| compound | lab value | functional | remark | highest Γ-point phonon frequency [cm^-1] |
|---|---|---|---|---|
| NaCl-type potassium bromide | KBr (Fm-3m): highest zone-centre phonon 115 cm⁻¹ (film, far-infrared transmission) | r2SCAN meta-GGA | without LO-TO splitting | 117 |